Simulation summary

Formula, Space group, Case, Theory, Remark, Mean atomic volume [Å³/atom], experimental value
monoclinic CaGa4O7, C2/c, -, PET-OMAD-S+D3(BJ) (machine-learned potential), -, 13.3, volume 13.36 Å³/atom (diffraction)
MoCo4Ga3, P4/mmm, -, OFR2, -, 11.6, -
rhombohedral Ca2In3MnS8, R-3m, -, GGA-PBEsol, -, 23.4, -
tetragonal ZnAl2Se2S2, P-4, -, GGA-PBEsol, -, 21.9, -
rhombohedral ordered Cd0.375Hg0.125Zn0.5Se, R3m, -, Stillinger-Weber (force field), -, 25.1, -
tetragonal Ti2SiSbTe2, P-4m2, -, r2SCAN+D3(BJ), -, 20.2, -
orthorhombic NbNiGe, Pnma, under biaxial strain of +1% in the (001) plane, PET-MAD-S 1.6 (machine-learned potential), -, 14.3, -
MnCo2Pt8, C2/m, -, MACE-MPA-0 (machine-learned potential), -, 14.8, -
rhombohedral Pb4SnSe2Te3, R3m, -, r²SCAN, -, 32.1, -
monoclinic Ba2YZrO6, C2/m, under biaxial strain of +2.25% in the (010) plane, r²SCAN, -, 16.3, -
cubic TaCoNiPt, F-43m, -, HSE12s, -, 13.0, -
PtFe2CoNi, P4mm, -, PET-OMat-S (machine-learned potential), -, 12.3, -
Mo3Cu, Pm-3n, -, r²SCAN, -, 14.6, -
orthorhombic W4ReMo3Sn4, Amm2, under biaxial strain of -1.5% in the (100) plane, HSE, -, 17.9, -
hexagonal WS2, P-6m2, at 0.5 gigapascals, PET-OMat-S+D3(BJ) (machine-learned potential), -, 17.9, WS2 (R3m) at ambient pressure: volume 17.74 Å³/atom (diffraction)
perovskite KTaO3, -, under biaxial strain of +2% in the (110) plane, MACE-MPA-0 (machine-learned potential), -, 13.5, "unstrained KTaO3 (Pm-3m): volume 12.69 Å³/atom (298 K, diffraction)"
monoclinic ordered Sc0.75Al0.25N, P2/m, under biaxial strain of +0.75% in the (100) plane, GGA-PBEsol, -, 10.7, -
hexagonal ZrNi7, P-6m2, -, EAM (force field), -, 11.8, -
tetragonal MnNi2Bi, P4/mmm, -, GGA-PBEsol, doubtful: it relaxed to a cell whose proportions differ from the given one's by over 8%, 14.2, -
γ-MnS, P63mc, at 2 GPa, PET-OMat-S (machine-learned potential), not the ground state, 21.9, MnS (F-43m) at ambient pressure: volume 21.95 Å³/atom (diffraction)
tetragonal Sr3Ga, P4/mmm, -, HSE12s, -, 42.7, -
tetragonal Y5NiSe4, I4/m, -, HISS, -, 23.6, -
cubic Fe6Al2O, Fm-3m, ferromagnetic alignment, GGA-PBEsol, -, 10.6, -
monoclinic Cu2ZnGa2S5, Cm, under biaxial strain of +2.4% in the (010) plane, GGA-PBEsol, -, 19.0, -
trigonal RbAgSiCl6, P312, at 4 gigapascals, HSE, -, 25.0, -
NbZn2Al, P4/mmm, -, r²SCAN, -, 15.0, -
tetragonal CaZnBiSb, I4/mmm, under biaxial strain of +0.5% in the (100) plane, r²SCAN, -, 27.1, -
tetragonal Ba2ZrSnO6, P4/mmm, -, GGA-PBEsol, -, 14.3, -
rhombohedral LaYO3, R-3, at 9 gigapascals, HSE, -, 14.9, -
CSe2, Pa-3, -, r2SCAN+rVV10, -, 17.2, -
orthorhombic Nb3Ru5Co4, Pmmm, -, GGA-PBEsol, -, 13.1, -
Zr4MoCo, I422, -, GGA-PBEsol, -, 19.2, -